First-principles data

compound	space group	method	volume [A^3/atom]	observed
Ni2CuSn	Fm-3m	DFT (LDA)	12.5	volume = 13.05 Å³/atom (diffraction)